At the HSE06+D3 level, h-GaTe (remark: without LO-TO splitting) shows a maximum zone-center phonon frequency (no LO-TO splitting) of 289 cm-1. When GaTe (P63/mmc) is measured, the highest zone-centre phonon is 287.3 cm⁻¹ (film, 9 nm, Raman).
At the PBEsol level, V4CN (space group C2/m) shows an atomic volume of 10.4 Å3/atom.
According to PET-OMAD-S (machine-learned potential), ordered MgS0.25Se0.75 (space group Pm-3m) (under uniaxial strain of +1.6% in the [110] direction) has an energy relative to the unstrained structure of 1.603 meV per atom and a uniaxial stress (tension positive) of 1.651 GPa.
According to PBEsol, Ni4NbV3 (space group I4/mmm) has a bulk elastic modulus of 220 GPa.
According to r2SCAN, InGaPBi (space group Cc) has an atomic volume of 28.2 Å3/atom.
At the r2SCAN level, Ti6Nb3NiPd2 (space group Cmmm) (+3.38% [100]/[001] shear strain) shows a mean nearest-neighbour (NN) spacing of 2.692 Å, a shortest Ni–X distance (X in the first shell) of 2.661 Å and a distance from Ni to its farthest first-shell neighbor of 2.778 Å.
At the MS2 level, Ta3Mo4 (space group R3m) shows an atomic volume of 16.3 Å3/atom.
At the r2SCAN+SOC level, Ta3Nb4 (space group I4/mmm) (under biaxial strain of -1.6% in the (001) plane) shows a density of states within about 0.2 eV of the Fermi energy of 1.399 states/eV per atom, an energy relative to the unstrained structure of 6.274 meV per atom and an average in-plane normal stress (+ tensile, − compressive) of -3.694 GPa.
According to r2SCAN, AgSn2Br5 (space group C2/c) has an average Sn-site bond length (8 nearest neighbors) of 3.311 Å.
At the r2SCAN level, Ga4Al2N3P3 (space group P3m1) shows a minimum optical phonon frequency ω_min at the Γ point (imaginary modes negative) of 58.82 cm-1.
According to LDA, Co4AlIn2Ge (space group Pmmm) has a magnetic moment of 0.21 Bohr magnetons per atom.
At the r2SCAN level, Ta2WCN2 (space group Pm) (same cell size and shape as Ta2NbCN2) shows an electron-phonon coupling constant λ of 0.162 and an electron MFP at room temperature of 19.45 nm.